Computed values

cubanite (Fe2CuS3) by vdW-DF3-opt2 => lattice constant a 6.193 angstrom, b-axis length 10.812 angstrom, unit-cell edge length c 6.255 angstrom; vs measured: a = 6.23, b = 11.12, c = 6.46 Å (diffraction, on the paper's own axes)
RuB2-type OsB2 by AM05 => isotropic shear modulus 175 GPa, isotropic Young's modulus 448 GPa, polycrystalline Poisson's ratio ν 0.277, second-order elastic constant C11 573 GPa, second-order elastic constant C12 194 GPa, second-order elastic constant C13 135 GPa; vs measured: Young's modulus = 410 GPa
monoclinic CuF2 (#14) by r²SCANh => E_f -1.96 eV per atom; vs measured: formation enthalpy = -542.7 kJ/mol (298 K)
cubic AlP by revTPSS => TO(Γ) frequency 431 cm⁻¹; vs measured: zone-centre TO phonon = 54.5 meV, or 440 cm⁻¹ (zincblende)
Sr4V2O21Se6 (#43) by PBE => E_f -1.78 eV per atom
chalcopyrite AlAgSe2 by r²SCAN-L => E_f -0.70 eV per atom
CrC6O6 (#62) by RPBE (remark: it relaxed far from the starting structure) => E_f -0.79 eV per atom
AlB2-type VB2 by vdW-DF2 => lattice constant a 3.008 angstrom, unit-cell edge length c 3.110 angstrom; vs measured: a = 2.998 Å
GdK3F6 (#14) by HSE06+D3 => total magnetic moment per atom 0.70 Bohr magnetons per atom
Fe2BaSe3 (#62) by HSEsol (remark: in its own antiferromagnetic order) => total magnetic moment per atom 0.00 Bohr magnetons per atom
alpha-alane (AlH3) by BLYP => average volume per atom 9.7 Å^3/atom; vs measured: AlH3 (Pnnm): volume = 9.52 Å³/atom (293 K, diffraction)
OsCa3LiO6 (#167) by SCAN => E_f -2.54 eV per atom
alpha-CuN3 by r²SCAN => average volume per atom 12.6 Å^3/atom
CsCl-type AuCs, using the r²SCAN-relaxed structure by r²SCAN0 => theoretical band-gap energy 2.03 eV; vs measured: band gap = 2.5 eV
YCd4O10B3 (#8), using the r²SCAN-relaxed structure by CAM-B3LYP => theoretical direct gap E_g^dir 7.09 eV
L21 AlNbNi2 by r²SCANh => E_f -0.47 eV per atom
PbTl4Te3 (#140) by SCAN => E_f -0.32 eV per atom
AuSe (C2/m) by HSE06, corrected for spin-orbit coupling => theoretical direct gap E_g^dir 1.95 eV
delta-Y2S3, using the r²SCAN-relaxed structure by DD-r²SCANH with spin-orbit coupling => theoretical direct gap E_g^dir 2.84 eV; vs measured: band gap = 2.58 eV (monoclinic)
Rb2In2Te6O16 (#2) by revPBE => E_f -1.14 eV per atom
magnesite (MgCO3) (R-3c) by HSE06+D3 => second-order elastic constant C33 162 GPa, second-order elastic constant C44 60.3 GPa, second-order elastic constant C66 98.0 GPa; vs measured: C33 = 153.7 GPa (Brillouin spectroscopy), C44 = 54.8 GPa (magnesite), C66 = 93 GPa (Brillouin scattering)
GdSi (Pnma) by BLYP (remark: in its own antiferromagnetic order) => total magnetic moment per atom 0.00 Bohr magnetons per atom; vs measured: saturation moment per atom = 3.65 μB (single crystal, in a saturating field, 4.2 K, pulsed-field magnetization up to 40 T)
perovskite CuKF3 (#140) by optB86b-vdW => E_f -2.23 eV per atom
NaLiHSiB3O8 (P21/c) by HSE06+D3 => theoretical direct gap E_g^dir 7.31 eV